Simulation summary

PdNi3GeSi (P3m1) by r2SCAN meta-GGA -> volume 12.0 Å³ per atom
β-lutetium orthoborate by SevenNet-l3i5 (machine-learned potential) -> volume 11.4 Å³ per atom [observed: volume = 11.31 Å³/atom (diffraction)]
InAlP2 (P-4m2), -1% uniaxial strain along [001] by DFT (PBEsol) -> energy relative to the unstrained cell 0.466 meV/atom, uniaxial stress, positive in tension -0.645 GPa
TaNbP2 (P-3m1) by DFT (PBEsol) -> volume 15.6 Å³ per atom
MgZnSe2 (P4/mmm) by PET-OMAD-S (machine-learned potential) -> formation energy -0.83 eV per atom
Al3P2As (P3m1) by HSE06 hybrid DFT -> calculated smallest direct gap 3.108 eV
InAl7P5As3 (Cm) by DFT (PBEsol) -> mean electron effective mass 0.34 electron masses
ordered Mo0.25W0.75Se2, 2D slab by HSEsol -> ionization potential 5.61 eV